| crystal | symmetry | case | theory | remark | result | lab value |
|---|---|---|---|---|---|---|
| Pb4SSe3 | R-3m | - | r2SCAN | - | minimum optical phonon frequency ω_min at the Γ point (imaginary modes negative) 27.58 cm⁻¹ | - |
| calcium gold phosphide (CaAu4P2) | R-3m | - | PBEsol | - | density of states within about 0.2 eV of the Fermi energy 0.206 states/eV per atom; polycrystalline shear modulus in the Voigt-Reuss-Hill approximation 16.06 GPa; isotropic Young's modulus in the Voigt–Reuss–Hill (VRH) scheme 45.51 GPa; elastic tensor component C11 141.9 GPa; elastic tensor component C12 119.1 GPa; elastic tensor component C13 61.18 GPa | - |
| sodium lithium calcium phosphide (Na2Li2CaP2) | R-3m | at the lattice parameters of Na2Li2SrP2 | r2SCAN | - | calculated electronic band gap 1.56 eV | - |
| intermetallic RhPt2Zn | C2/m | - | r2SCAN+rVV10+SOC | - | volume per atom 14.2 A^3/atom | - |
| potassium aluminum oxide (KAlO2) | C2 | - | PBEsol | - | average distance from the O site to its 2 nearest neighbors 1.786 angstrom | - |
| CsH | R3m | - | PET-OMat-S (machine-learned potential) | - | volume per atom 32.9 A^3/atom | CsH (Fm-3m): volume 32.40 Å³/atom (diffraction) |
| cesium calcium iodide (Cs2CaI4) | I4/mmm | - | PBEsol | - | mh* (harmonic average over directions) 1.641 m₀; polycrystalline shear modulus in the Voigt-Reuss-Hill approximation 5.10 GPa; isotropic Young's modulus in the Voigt–Reuss–Hill (VRH) scheme 13.49 GPa; elastic tensor component C11 28.69 GPa; elastic tensor component C12 3.21 GPa | - |
| tetragonal BaO2 | I4/mmm | - | evGW0@r2SCAN | - | calculated Eg (direct) 4.255 eV | - |
| ordered GaP0.5As0.25Sb0.25 | P3m1 | -2% strain applied along the [1-100] axis | SG4 | - | minimum optical phonon frequency ω_min at the Γ point (imaginary modes negative) 38.34 cm⁻¹ | - |
| Mg2ZrS3O | Cm | - | r2SCAN | without LO-TO splitting | highest-frequency Γ mode without LO–TO splitting 539 cm⁻¹ | - |
| Ga4AlP3As2 | R3m | - | GFN1-xTB (tight binding) | - | elastic tensor component C44 30.91 GPa; Poisson's ratio (Hill) 0.271; Vickers hardness HV from an empirical formula 5.293 GPa; longitudinal wave speed cL in a polycrystal 5.266 km s⁻¹; aggregate shear-wave velocity VS 2.954 km s⁻¹; θD from the mean sound velocity 345.8 K | - |
| intermetallic ScRh3 | Pm-3m | at the lattice parameters of TaRh3 | BEEF-vdW | - | minimum optical phonon frequency ω_min at the Γ point (imaginary modes negative) 161.5 cm⁻¹ | - |
| ordered Hf1.5Zr0.5Rh | P4/mmm | at the lattice parameters of Hf3TaRh2 | LDA | - | calculated electronic band gap 0.00 eV | - |
| In4Al4NAs7 | R3m | under 3 GPa | r2SCAN | - | unit cell dimension a 4.016 angstrom; cell parameter along the c axis 78.75 angstrom; density ρ 5.007 g cm⁻³; nearest-neighbor distance averaged over all atoms 2.380 angstrom; shortest bond length from As to its first coordination sphere 2.405 angstrom; distance from arsenic to the furthest atom in its first coordination sphere 2.611 angstrom | - |
| MnNiIrSn | Pmmm | - | r2SCAN | - | density of states within about 0.2 eV of the Fermi energy 0.376 states/eV per atom; average electron speed at the Fermi level 5.412 10⁵ m/s; spin polarization P close to the Fermi level -8.12 %; largest single-site spin moment (m_max) 3.951 μ_B | - |
| SrMg5N2Sb2 | I4/mmm | - | SCAN | - | mh* (harmonic average over directions) 0.144 m₀ | - |
| scandium vanadium oxide (ScVO4) | P2/c | -1.6% strain applied along the [010] axis | r2SCANh | - | calculated electronic band gap 3.05 eV | unstrained ScVO4 (I41/amd): optical gap 3.49 eV (77 K, lowest band of the luminescence excitation spectrum) |
| intermetallic Ca3Zn2Ga | P4/mmm | - | MS-B86bl | - | volume per atom 25.4 A^3/atom | - |
| zirconium telluride (Zr2Te) | P63/mmc | at the lattice parameters of Zr2Se | optPBE-vdW | - | minimum optical phonon frequency ω_min at the Γ point (imaginary modes negative) 74.72 cm⁻¹ | - |
| Y4SiSeS2 | P2/m | - | rSCAN | - | density of states within about 0.2 eV of the Fermi energy 0.327 states/eV per atom | - |
| normal spinel MgAl2O4 | - | -0.8% (111) biaxial strain | r2SCAN | - | volume per atom 9.3 A^3/atom | unstrained MgAl2O4 (Fd-3m): volume 9.87 Å³/atom (diffraction) |
| hafnium sulfide (HfS3) | P21/m | +4.5% strain applied along the [010] axis | PET-OMat-S+D3(BJ) (machine-learned potential) | - | minimum optical phonon frequency ω_min at the Γ point (imaginary modes negative) 67.30 cm⁻¹ | - |
| ordered CaTe0.25Se0.75 | R-3m | - | optB88-vdW | - | minimum optical phonon frequency ω_min at the Γ point (imaginary modes negative) 67.99 cm⁻¹ | - |
| Hg3Te2I2 | I213 | - | PBEsol | - | calculated electronic band gap 1.63 eV | Hg3Te2I2 (C2/c): band gap 1.93 eV (direct) |